We ran DFT-PBEsol on triclinic ZnGa2STeSe2 (space group No. 1) and found that its static dielectric constant is 11.5.
We ran MACE-MPA-0 (machine-learned potential) on rhombohedral HfMnCu3Zn (space group No. 160) (remark: not the ground state) and found that its elastic Debye temperature is 314.4 K.
We ran DFT (LDA) on cubic Y3AlO (space group No. 221) and found that its formation energy is -1.59 eV per atom.
We ran PBEsol on HSE06 bands + spin-orbit coupling on rhombohedral CdZnSeTe (space group No. 160) (-0.8% biaxial strain in the (10-10) plane) and found that its electron mobility at 300 K (mean over directions) is 858.5 cm²/(V s), its electron mobility at 300 K (in the strained plane, on average) is 858.1 cm²/(V s), its electron mobility at 300 K (normal to the strained plane) is 859.2 cm²/(V s), its hole mobility at 300 K (mean over directions) is 129.5 cm²/(V s), its hole mobility at 300 K (in the strained plane, on average) is 123.0 cm²/(V s) and its hole mobility at 300 K (normal to the strained plane) is 142.6 cm²/(V s).
We ran DFT (LDA) on tetragonal Zr4Si4Se3S (space group No. 107) and found that its transverse speed of sound in a polycrystal is 3.671 km/s and its elastic Debye temperature is 467.8 K.
When orthorhombic Mg3CdO4 (space group No. 25) is calculated with MACE-MPA-0 (machine-learned potential), the lowest optical phonon at the zone centre (negative if imaginary) is 64.01 cm⁻¹.
We ran r2SCAN-L on tetragonal Lu2WMo (space group No. 99) (on the lattice of Sc2WMo) and found that its density of states within about 0.2 eV of the Fermi level is 0.712 states/eV per atom and its mean Fermi velocity is 3.797 10⁵ m/s.
We ran DFT-r2SCAN on BaBiAsO6 (space group P312) and found that its electron effective mass is 0.50 electron masses.
We ran DFT-HSE06 on monoclinic AgAl3 (space group No. 11) and found that its computed band gap is 0.00 eV.
When orthorhombic ZrIr2In (space group No. 47) is calculated with DFT (LDA), the volume is 16.7 Å³ per atom.
When beta-InSe (space group P63/mmc) is calculated with r2SCAN+D3(BJ), the lattice constant a is 4.021 Å, the lattice constant c is 16.96 Å, the density is 5.421 g/cm³, the mean distance to the nearest neighbour is 2.643 Å, the shortest distance from Se to its first shell of neighbours is 2.643 Å and the longest distance from Se to its first shell of neighbours is 2.643 Å. When it is measured, a = 4, c = 16.62 Å (β, exfoliated flakes, X-ray diffraction) and the density is 5.55 g/cm³ (hexagonal).
We ran DFT-HSE06 on tetragonal Ti2Ir3Al (space group No. 123) and found that its bulk modulus is 255 GPa.
We ran DFT-r2SCAN on Ca2Pt5AuAl4 (space group Cmmm) and found that its volume is 17.9 Å³ per atom.
We ran DFT-PBEsol on orthorhombic Ta3NbC2N2 (space group No. 25) (remark: without LO-TO splitting) and found that its highest zone-center phonon is 615 cm⁻¹.
We ran PBEsol+D3(BJ) on InSiCN (space group P3m1) and found that its electron effective mass is 0.22 electron masses.
We ran PET-OMat-S (machine-learned potential) on monoclinic TiMo2Zr6N3 (space group No. 12) and found that its formation energy is -0.76 eV per atom.
We ran PET-OMat-S (machine-learned potential) on La3Bi6SbAs2 (space group C2/m) (+0.5% biaxial strain in the (010) plane) (remark: doubtful: it relaxed to a cell whose proportions differ from the given one's by over 8%) and found that its energy relative to the unstrained cell is 0.559 meV/atom and its mean in-plane stress, positive in tension is 0.577 GPa.
We ran DFT-r2SCAN on rhombohedral HgCd4Se5 (space group No. 160) (remark: without LO-TO splitting) and found that its highest zone-center phonon is 196 cm⁻¹.
When tetragonal LaInC (space group No. 129) is calculated with DFT-r2SCAN, the density is 5.967 g/cm³, the mean distance to the nearest neighbour is 2.690 Å, the lattice constant a is 3.913 Å, the lattice constant c is 9.658 Å and the mean distance from the C site to its 4 nearest neighbours is 2.457 Å.
When trigonal germanium ditelluride (GeTe2) (space group No. 164) (on the lattice of PtTe2) is calculated with DFT-r2SCAN, the mean distance to the nearest neighbour is 2.854 Å and the mean distance from the Ge site to its 6 nearest neighbours is 2.854 Å.
We ran AM05 on eta-Mn3N2 (space group I4/mmm) and found that its density of states within about 0.4 eV of the Fermi level is 0.519 states/eV per atom and its largest spin moment on one atom is 3.137 μB. Measurements on it find an ordered moment of 3.4 μB (for Mn, 11 K, neutron powder diffraction).
We ran rev-vdW-DF2 on monoclinic ScAlBi2O6 (space group No. 8) and found that its computed band gap is 2.38 eV.
When monoclinic LiZnSO4F (space group No. 15) is calculated with r2SCAN+D3(BJ)-ATM, the volume is 10.9 Å³ per atom.
We ran DFT-HSE06 on Ni8SnGe (space group C2/m) (on the lattice of Pd8SnGe) and found that its magnetic moment is 0.74 μB per atom.
When rhombohedral zirconium(IV) nitride (Zr3N4) (space group No. 166) (+0.8% biaxial strain in the (0001) plane) is calculated with DFT-r2SCAN, the lowest optical phonon at the zone centre (negative if imaginary) is 73.12 cm⁻¹.
When tetragonal Nb3S2 (space group No. 139) is calculated with r2SCAN+rVV10+SOC, the volume is 17.3 Å³ per atom.
When cubic Au6MgAl (space group No. 225) is calculated with DFT-HSE06, the computed band gap is 0.00 eV.
We ran TASK on 1T-hafnium diselenide (space group No. 164) and found that its computed band gap is 1.39 eV. Measurements on it find a band gap of 1.13 eV (CdI2 type, indirect, optical absorption).
We ran DFT-PBEsol on monoclinic Ba2SrMgZn2Se6 (space group No. 12) and found that its formation energy is -1.46 eV per atom.
When hexagonal HfNiAs (space group No. 194) is calculated with DFT-r2SCAN, the density of states within about 0.2 eV of the Fermi level is 0.535 states/eV per atom, the shear modulus (Hill average) is 75.83 GPa, the Young's modulus (Hill average) is 198.2 GPa, the elastic constant C11 is 309.9 GPa, the elastic constant C12 is 184.5 GPa and the elastic constant C13 is 96.41 GPa.
When BaOsO3 (space group Pm-3m) (at 4 GPa) is calculated with r2SCAN+SOC, the volume is 12.8 Å³ per atom.
When CuI (space group F-43m) (on the lattice of CuAt) is calculated with HSEsol, the computed smallest direct gap is 2.367 eV. Measurements on unstrained CuI (F-43m) find a band gap of 2.95 eV (298 K).